Computed values

Q: What does DFT (r2SCAN) give for monoclinic silver cadmium indium sulfide AgCdInS3 in #8?
A: The mean atomic volume is 24.9 Å3/atom.

Task: estimate the OFR2 result for tetragonal Hf2Pd2Ni2ZnGa in #115 ((1,1) superlattice).
Answer: mean atomic volume 14.7 Å3/atom

Q: What does DFT (LDA) give for rock-salt InP in Fm-3m?
A: The mean atomic volume is 20.3 Å3/atom.
As measured, InP (F-43m) has a volume of 25.03 Å³/atom (diffraction).

Task: estimate the DFT (LDA) result for cubic iron silicide Fe3Si in #223.
Answer: mean atomic volume 10.5 Å3/atom
In the lab, Fe3Si (Fm-3m) shows a volume of 11.24 Å³/atom (diffraction).

Task: estimate the DFT-PBEsol result for La2Ni2Sn2SiGe in Amm2 (1 + 1 superlattice).
Answer: mean atomic volume 20.5 Å3/atom

Q: What does PET-OMAD-S (machine-learned potential) give for orthorhombic intermetallic Ca2Ir2In in #71?
A: The mean atomic volume is 21.6 Å3/atom.

Task: estimate the DFT (r2SCAN) result for Pd2AgSn in Fm-3m.
Answer: mean atomic volume 16.8 Å3/atom

Q: What does DFT-PBEsol give for fluorite-type SnO2?
A: The mean atomic volume is 11.0 Å3/atom.
In experiments on SnO2 (P42/mnm), the volume is 11.92 Å³/atom (diffraction).

Task: estimate the r²SCAN+rVV10 result for Mo2CoCu in Pmm2.
Answer: mean atomic volume 13.0 Å3/atom

Q: What does r²SCAN+D3(BJ) give for TiPt2S6 in R-3?
A: The mean atomic volume is 19.2 Å3/atom.

Q: What does DFT-PBEsol give for Fe2MnPt2Ni in P4mm (remark: not the ground state)?
A: The mean atomic volume is 12.9 Å3/atom.

Task: estimate the rev-vdW-DF2 result for NbS2 in R-3m.
Answer: mean atomic volume 19.5 Å3/atom

Q: What does rSCAN give for HP3-SiS2?
A: The mean atomic volume is 22.2 Å3/atom.
When SiS2 (I-42d) is measured, the volume is 21.34 Å³/atom (diffraction).

Q: What does DFT-PBEsol give for anatase TiO2 in I41/amd?
A: The mean atomic volume is 11.3 Å3/atom.
Experimentally, it has a volume of 11.36 Å³/atom (diffraction).

Task: estimate the PET-OMat-S (machine-learned potential) result for orthorhombic HfZrCuAgSn4 in #25 ((1,1) superlattice).
Answer: mean atomic volume 21.0 Å3/atom

Q: What does DFT-PBEsol give for alpha-Ti in P63/mmc?
A: The mean atomic volume is 16.6 Å3/atom.
Experimentally, Ti (P63/mmc) has a volume of 17.64 Å³/atom (diffraction).

Q: What does DFT-PBEsol give for monoclinic ordered MgSn0.5Si0.5N2 in #8 ((1,1) superlattice)?
A: The mean atomic volume is 12.3 Å3/atom.

Task: estimate the DFT (r2SCAN) result for NaTmSe2 in R-3m.
Answer: mean atomic volume 25.1 Å3/atom

Task: estimate the DFT-PBEsol result for monoclinic Sr4BiSbBr2 in #10 ((1,1) superlattice).
Answer: mean atomic volume 35.9 Å3/atom

Task: estimate the r²SCAN+rVV10 result for VIrNiSi3 in R3m.
Answer: mean atomic volume 14.2 Å3/atom

Q: What does PET-OMat-S (machine-learned potential) give for orthorhombic lanthanum nickel tin silicide LaNiSnSi in #63?
A: The mean atomic volume is 20.9 Å3/atom.

Task: estimate the PET-OMat-S (machine-learned potential) result for tetragonal magnesium manganese selenide MgMnSe2 in #129 ((4,4) superlattice) (remark: not the ground state).
Answer: mean atomic volume 20.6 Å3/atom

Task: estimate the DFT (LDA) result for hexagonal hafnium nickel germanide HfNiGe in #187.
Answer: mean atomic volume 14.6 Å3/atom

Task: estimate the HISS result for orthorhombic intermetallic Ta2Zn3Pt3 in #26 ((2,2) superlattice).
Answer: mean atomic volume 15.5 Å3/atom